formula; space group; case; theory; result; experiment
zinc blende indium arsenide; F4̄3m, no. 216; -; DFT-PBE; net magnetization 0.0 μB/atom; -
tetragonal BaSrZr₂O₆; I4̄2m, no. 121; -; hybrid DFT (HSE06); "computed minimum vertical gap between the valence and conduction bands 5.08 eV; mass per unit volume 5.86 g/cm³; energy relative to competing phases 13 meV atom⁻¹"; -
BiOCl; R-3m; -; r²SCAN+rVV10; net magnetization 0.0 μB/atom; -
orthorhombic FeZrOF₅; Cmc2₁, no. 36; -; DFT-PBE; "max. atomic moment 3.23 μB; volume magnetization μ0M 0.00 T; energy by which FM order is favored over the best competing order -491 meV per magnetic atom"; -
hexagonal yttrium iodide (YI₃); P6₃/mmc, no. 194; -; HSE06 with spin-orbit coupling; HSE06 lowest direct band gap minus fundamental band gap, both including spin–orbit coupling 0.00 eV; -
α-lithium orthoborate; -; -; DFT (r2SCAN); computed minimum vertical gap between the valence and conduction bands 5.81 eV; -
CsCl-type ScPt; -; (211) slab; DFT (r2SCAN); work function Φ 3.4 eV; -
monoclinic CuFeO(AsO₄); C2/c, no. 15; element: Fe; r²SCAN+U+V; "mean U_LR (r2SCAN) 5.45 eV; metal–ligand ⟨V⟩ (LR, r2SCAN) 1.04 eV"; -
hexagonal Hf₂Al₃C₄; P6₃/mmc, no. 194; -; DFT (r2SCAN); E_f -0.6 eV/atom; -
rhombohedral KAlH₃; R3̄m, no. 166; -; DFT (r2SCAN); atomic volume 20 A^3/atom; -
orthorhombic Ba₂InO₂N; Cmc2₁, no. 36; -; r²SCAN+rVV10; net magnetization 0.0 μB/atom; -
orthorhombic BaHfSe₃; Pnma, no. 62; -; hybrid DFT (HSE06); computed minimum vertical gap between the valence and conduction bands 1.06 eV; -
orthorhombic K₂NiBi₂; Cmcm, no. 63; -; DFT-PBE; atomic volume 34 A^3/atom; -
orthorhombic magnesium azide (Mg(N₃)₂); Ama2, no. 40; -; hybrid DFT (HSE06); computed energy gap 5.8 eV; -
orthorhombic strontium pyrotantalate (Sr₂Ta₂O₇); Cmcm, no. 63; -; hybrid DFT (HSE06); net magnetization 0.0 μB/atom; -
FeAs4; C2/m; -; DFT (r2SCAN); net magnetization 0.0 μB/atom; -
rhombohedral Ba₂CdO₂S; R3m, no. 160; -; DFT (r2SCAN); valence-band-edge weight projected onto oxygen p orbitals 86 %; -
tetragonal TcClF₃; P4̄n2, no. 118; transition: Néel; r²SCAN fit to orders; "mean-field Néel temperature T_N from energy mapping 198 K; Curie-Weiss temperature from energy mapping -258 K; spin-wave bandwidth (total-energy mapping method) 35 meV; magnon speed from a fit to the energies of magnetic configurations 12.3 km/s"; -
orthorhombic GdVB₄; Cmmm, no. 65; -; DFT (r2SCAN); net magnetization 1.2 μB/atom; -
hexagonal ScBeGe; P6₃/mmc, no. 194; -; DFT (r2SCAN); "mass per unit volume 4.50 g/cm³; atomization energy per atom 4.55 eV/atom; DOS at the Fermi level 0.41 per eV per atom"; -
tetragonal MgTi₂O₄; I4₁/a, no. 88; -; r²SCAN+U; net magnetization 0.0 μB/atom; -
trigonal LuBe₂C₂; P3̄m1, no. 164; -; DFT (r2SCAN); computed energy gap 0.0 eV; -
Li3CoFe5F18; P321; -; r²SCAN+U; energy relative to competing phases 34 meV atom⁻¹; -
rhombohedral Lu₃GaO₆; R3̄, no. 148; -; hybrid DFT (HSE06); net magnetization 0.0 μB/atom; -
K5Mo11O31; P1; -; r²SCAN+U; E_f -2.0 eV/atom; -
rhombohedral Ca₂CrOsO₆; R3̄, no. 148; -; r²SCAN+U; "max. atomic moment 2.28 μB; volume magnetization μ0M 0.00 T; energy by which FM order is favored over the best competing order -173.1 meV per magnetic atom"; -
hexagonal LuRu₃B₂; P6/mmm, no. 191; -; DFT (r2SCAN); atomic volume 13 A^3/atom; volume = 12.88 Å³/atom (diffraction)
orthorhombic RbGd₂Cl₇; Cmmm, no. 65; -; DFT (r2SCAN); "modulus of elasticity in shear 12 GPa; Young's modulus E 31 GPa"; -
hexagonal KNbSe₂; P6₃/mmc, no. 194; -; DFT-PBE; computed minimum vertical gap between the valence and conduction bands 1.02 eV; -
rhombohedral Y₂Co₃Ni; R3̄m, no. 166; -; DFT (r2SCAN); net magnetization 0.5 μB/atom; -
rhombohedral IrSBr; R3̄, no. 148; -; r²SCAN+rVV10; "mass per unit volume 8.46 g/cm³; energy relative to competing phases 30 meV atom⁻¹; atomization energy per atom 4.48 eV/atom"; -
monoclinic silver carbonate (Ag₂CO₃); C2/m, no. 12; -; hybrid DFT (HSE06); computed energy gap 1.8 eV; Ag2CO3 (monoclinic, P21/m): band gap = 2.5 eV